Simulation summary

DFT-PBEsol run on MnPd12Au3 in P4/mmm, Zn substituting for Pd (site 5 of 5), 1 in 24 finished: substitution energy = -1.24 eV
r2SCAN+SOC run on Pt6 Rh1 Ru1 in P4/mmm, neutral vacant Ru site, 32-atom supercell, referenced to the pure elements (remark: doubtful: it includes the strain energy of another functional's geometry) finished: energy of formation = 0.34 eV
DFT (r2SCAN) run on Ca1 Ir1 O4 in P21/c finished: unit cell dimension a = 5.399 angstrom, b = 5.145 angstrom, lattice parameter c = 5.120 angstrom, ρ = 6.966 g/cc, mean nearest-neighbor separation = 1.951 angstrom, cell angle beta (conventional cell) = 96.61 °
DFT-PBEsol run on HfZrRuCo in F-43m, (110) surface, 6.7 Å film finished: density of states N(E) averaged over approximately EF ± 0.2 eV = 0.721 states/eV per atom, spin polarization around the Fermi energy = 2.01 %, largest on-site spin moment = 0.355 Bohr magnetons
DFT (r2SCAN) run on B6 Hf1 V2 (10-10) surface in P6/mmm, thickness t = 4.6 Å finished: mean nearest-neighbor separation = 1.941 angstrom, height difference between the highest and lowest nuclei in the film = 3.081 angstrom, minimum atomic pair distance r_min = 1.692 angstrom
hybrid DFT (HSE06) run on B1 Ca1 Ir1 (100) surface in C2/m, thickness t = 10.4 Å (remark: doubtful: it includes the strain energy of another functional's geometry) finished: E_surf = 1.90 J/m²
DFT (r2SCAN) run on Al5 Pd6 (001) surface in Immm, thickness t = 6.4 Å (remark: doubtful) finished: density of states N(E) averaged over approximately EF ± 0.2 eV = 0.389 states/eV per atom
hybrid DFT (HSE06) run on As1 Br2 I1 Zn3 in Pm finished: calculated widest band gap in the vicinity of the Fermi level = 2.369 eV, calculated electronic gap between occupied and empty levels = 2.369 eV
DFT (r2SCAN) run on Pt1 Sn3 Sr3 in P-1, substitutional Sb impurity at the Sn site (next to 1 Pt and 1 Sn), substitution level 1/12 finished: density of states N(E) averaged over approximately EF ± 0.4 eV = 0.384 states/eV per atom
hybrid DFT (HSE06) run on hexagonal diamond Si in P63/mmc, substitutional Ti dopant, substitution level 1/36 finished: calculated widest band gap in the vicinity of the Fermi level = 1.119 eV, calculated electronic gap between occupied and empty levels = 1.119 eV; vs experimental value: undoped Si (4-layer polytype, P63/mmc): band gap = 1.2 eV (optical transmission)
hybrid DFT (HSE06) run on orthorhombic antiperovskite Ba3SiO (001) surface, thickness t = 3.7 Å finished: E_surf = 0.50 J/m²
DFT-PBEsol run on Sc3BiTe2 in I4/mmm, (110) surface, 8.8 Å film finished: density of states N(E) averaged over approximately EF ± 0.2 eV = 0.512 states/eV per atom
DFT-PBEsol run on Ag1 Al4 in I4/m finished: unit cell dimension a = 6.372 angstrom, lattice parameter c = 4.033 angstrom
DFT-PBEsol run on Mo1 Nb1 S4, substitutional Al impurity at the Mo site in a sheet, 25% Al-doped, at an in-plane biaxial strain of +4% finished: density of states N(E) averaged over approximately EF ± 0.4 eV = 0.441 states/eV per atom
DFT (r2SCAN) run on Bi1 O4 Te1 in P1, substitutional Pb impurity at the Bi site (site 3 of 3), substitution level 1/8 (remark: doubtful) finished: M_tot per cell = 1 Bohr magnetons
DFT (r2SCAN) run on Mo4 Si3 V1, slab model of the (101) surface, thickness ≈ 11 Å, indices referred to the ordered cell, Nb substituted for the outermost Mo finished: work function Φ = 3.96 eV
hybrid DFT (HSE06) run on Ba1 Ca1 Li2 P2 in P-3m1, neutral vacant P site, 54-atom supercell finished: calculated widest band gap in the vicinity of the Fermi level = 0.886 eV, calculated electronic gap between occupied and empty levels = 0.000 eV
hybrid DFT (HSE06) run on Ga3P2As in C2/m, neutral P vacancy (next to 1 As and 3 Ga), 36-atom cell, from the pure elements (remark: doubtful: it includes the strain energy of another functional's geometry) finished: energy of formation = 2.68 eV
hybrid DFT (HSE06) run on Ge4 La3 Pt4 in Immm, neutral vacant Ge site (5-fold site), 33-atom supercell, referenced to the pure elements (remark: doubtful: it includes the strain energy of another functional's geometry) finished: energy of formation = 2.40 eV
hybrid DFT (HSE06) run on Sn3Ge5Se5Te3 in Pm, neutral Ge vacancy (site 1 of 5), 32-atom cell, from the pure elements (remark: doubtful: it includes the strain energy of another functional's geometry) finished: energy of formation = 1.68 eV
AM05 run on Ga1 In1 S2 in I4/mcm, substitutional Si impurity at the Ga site, substitution level 1/8 (remark: doubtful: it includes the strain energy of another functional's geometry) finished: substitution energy = 0.24 eV
DFT-PBEsol run on SnGe4S2Se3 in R3m finished: minimum optical phonon frequency ω_min at the Γ point (imaginary modes negative) = 45.50 cm⁻¹
PBEsol+DMFT run on Nb2VCN2 in P3m1 finished: largest lasting magnetic moment of any d shell in the paramagnetic regime = 0.223 Bohr magnetons, maximum equal-time d-shell moment = 1.746 Bohr magnetons
r2SCAN+SOC run on Au1 Cu4 Si1 in C2/m, neutral Cu on the Au site, 24-atom supercell (remark: doubtful) finished: density of states N(E) averaged over approximately EF ± 0.4 eV = 0.338 states/eV per atom
HSE12s run on CaZnGe in P31m, neutral Ca-on-Ge antisite (3-fold site), 27-atom cell finished: density of states N(E) averaged over approximately EF ± 0.4 eV = 0.217 states/eV per atom
SOGGA11 run on Nb2CrMn in Fm-3m, neutral Mn vacancy, 32-atom cell finished: density of states N(E) averaged over approximately EF ± 0.4 eV = 0.901 states/eV per atom
r2SCAN+D3(BJ) run on As2 O1 S2 in P1, isolated sheet, 1-layer finished: energy of cleavage = 0.32 J/m²
r2SCAN+SOC run on Nb2Ti3C5 in C2/m, (100) surface, 17.8 Å film finished: density of states N(E) averaged over approximately EF ± 0.2 eV = 0.291 states/eV per atom
DFT-PBEsol run on Co3 Ni1 Pt2 Si3 (11-20) surface in P3m1, thickness t = 3.8 Å finished: net magnetic moment μ = 0.40 μ_B/atom
DFT (r2SCAN) run on Fe2 Li1 N3 Sr2 in C2/c, substitutional Co impurity at the Fe site, substitution level 1/8 finished: calculated widest band gap in the vicinity of the Fermi level = 0.677 eV, calculated electronic gap between occupied and empty levels = 0.677 eV
PBEsol+D3(BJ) run on Ag1 Br4 Cl1 Pb2 in C2/m finished: calculated minimum direct energy gap = 1.840 eV
MACE-MPA-0 (machine-learned potential) run on Co2 Cu1 Ru1 in P4/mmm, neutral Ru on the Cu site, 32-atom supercell, referenced to the pure elements finished: energy of formation = -0.43 eV